DFT results

ordered PbSe0.5Te0.5 in P3m1 by GGA-PBE (remark: without LO-TO splitting) -> maximum zone-center phonon frequency (no LO-TO splitting) 114 1/cm
Al4Sr in I4/mmm by GGA-PBEsol (remark: without LO-TO splitting) -> maximum zone-center phonon frequency (no LO-TO splitting) 372 1/cm
TaSiC2 in P3m1 by GGA-PBEsol (remark: without LO-TO splitting) -> maximum zone-center phonon frequency (no LO-TO splitting) 731 1/cm
willemite-II silicon nitride in I-43d by GGA-PBEsol (remark: without LO-TO splitting) -> maximum zone-center phonon frequency (no LO-TO splitting) 920 1/cm [measured: Si3N4 (P63/m): highest zone-centre phonon 1047 cm⁻¹ (Raman)]
LuGaO3 in Imm2 by GGA-PBEsol (remark: without LO-TO splitting) -> maximum zone-center phonon frequency (no LO-TO splitting) 762 1/cm
Zn3N2O8 in P21/c by MACE-MPA-0 (machine-learned potential) (remark: without LO-TO splitting) -> maximum zone-center phonon frequency (no LO-TO splitting) 948 1/cm
InGaSe3 in P63/mmc by SevenNet-0 (machine-learned potential) (remark: without LO-TO splitting) -> maximum zone-center phonon frequency (no LO-TO splitting) 237 1/cm
Nb2SeS in P-6m2 by MACE-MPA-0 (machine-learned potential) (remark: without LO-TO splitting) -> maximum zone-center phonon frequency (no LO-TO splitting) 334 1/cm
AlAuN2 in R3m by GGA-PBE (remark: without LO-TO splitting) -> maximum zone-center phonon frequency (no LO-TO splitting) 669 1/cm
SnSi2Ge3 in I-4m2, +1.5% (001) biaxial strain, out-of-plane dimension fixed by PET-OMat-S (machine-learned potential) (remark: without LO-TO splitting) -> maximum zone-center phonon frequency (no LO-TO splitting) 358 1/cm
Ag2LiH6 in P321 by SevenNet-0 (machine-learned potential) (remark: doubtful: it relaxed to a cell whose proportions differ from the given one's by over 8%; without LO-TO splitting) -> maximum zone-center phonon frequency (no LO-TO splitting) 2036 1/cm
MoSi2-type Hf2Cu in I4/mmm by GGA-PBEsol (remark: without LO-TO splitting) -> maximum zone-center phonon frequency (no LO-TO splitting) 162 1/cm
Ge5Si in Imm2, -3% uniaxial strain along [100], other dimensions held by LDA (remark: without LO-TO splitting) -> maximum zone-center phonon frequency (no LO-TO splitting) 410 1/cm
SiSSe, sheet by GGA-PBE (remark: without LO-TO splitting) -> maximum zone-center phonon frequency (no LO-TO splitting) 520 1/cm
Zn2Cd3MgTe6 in P3m1 by SevenNet-l3i5+D3(BJ) (machine-learned potential) (remark: without LO-TO splitting) -> maximum zone-center phonon frequency (no LO-TO splitting) 256 1/cm
tungsten disulfide (WS2), 2D slab, under an in-plane biaxial strain of +1% by Stillinger-Weber (force field) (remark: without LO-TO splitting) -> maximum zone-center phonon frequency (no LO-TO splitting) 487 1/cm